crystal & space group & system & method & remark & highest zone-center phonon frequency [cm⁻¹] & lab value \\
\hline
tetragonal Nd2HgGeO6 & P4/mmm & - & MACE-MPA-0 (machine-learned potential) & without LO-TO splitting & 793 & - \\
Cd2Sn2SeTe3 & P4/mmm & - & MACE-MPA-0 (machine-learned potential) & without LO-TO splitting & 117 & - \\
LuAgNF & R3m & - & PET-MAD-S 1.6+D3(BJ) (machine-learned potential) & without LO-TO splitting & 491 & - \\
L10 CoNi & P4/mmm, tetragonal & at 5 GPa & PBEsol & without LO-TO splitting & 295 & - \\
HgMg2SeTe2 & P3m1 & - & PBEsol & without LO-TO splitting & 287 & - \\
MgCd2HgSe4 & Pmm2 & - & MACE-MPA-0 (machine-learned potential) & without LO-TO splitting & 254 & - \\
zinc-blende CdTe & F-43m & -1% uniaxial strain along [111] & PBE & without LO-TO splitting & 132 & unstrained CdTe (F-43m): highest zone-centre phonon = 141 cm⁻¹ (Raman scattering) \\
cubic ordered AlSb$_{0.25}$As$_{0.75}$ & P$\bar{4}$3m, cubic & +1.5% biaxial strain in the (001) plane, other dimensions held & r2SCAN & without LO-TO splitting & 383 & - \\
t-ZrO$_{2}$ & - & +3.6% biaxial strain in the (001) plane & PET-OMAD-S (machine-learned potential) & without LO-TO splitting & 611 & unstrained ZrO2 (tetragonal, P42/nmc): highest zone-centre phonon = 648 cm⁻¹ (powder, Raman spectroscopy) \\
tetragonal ordered Ge$_{2.5}$Si$_{0.5}$N$_{4}$ & I$\bar{4}$, tetragonal & +2.25% shear strain between [100] and [001] & r2SCAN & without LO-TO splitting & 890 & - \\
zinc-blende GaAs & F$\bar{4}$3m, cubic & -0.75% biaxial strain in the (110) plane & GFN1-xTB (tight binding) & without LO-TO splitting & 220 & unstrained GaAs (F-43m): highest zone-centre phonon = 267.5 cm⁻¹ (zone-centre TO phonon) \\
chalcopyrite ZnSiAs$_{2}$ & - & -1% biaxial strain in the (100) plane & PBEsol & without LO-TO splitting & 398 & - \\
hexagonal HgInO$_{2}$ & P6$_{3}$/mmc, hexagonal & - & MACE-MPA-0 (machine-learned potential) & without LO-TO splitting & 476 & - \\
orthorhombic Sc$_{2}$AlN$_{3}$ & Immm, orthorhombic & +6.75% shear strain between [001] and [100] & PET-OMAD-S (machine-learned potential) & without LO-TO splitting & 678 & - \\
Hg2Cd3S4Se & R3m & - & Stillinger-Weber (force field) & without LO-TO splitting & 375 & - \\
tetragonal MoMn$_{3}$Zn$_{4}$ & P4/mmm, tetragonal & - & PET-OMat-S (machine-learned potential) & without LO-TO splitting & 261 & - \\